In experiments on unstrained SrIn2O4 (Pnma), the static permittivity is 12.3 (polycrystal, 96.5% dense, microwave dielectric measurement). At the r2SCAN level, CaFe2O4-type SrIn2O4 (-3% biaxial strain in the (010) plane) shows a static permittivity of 12.4.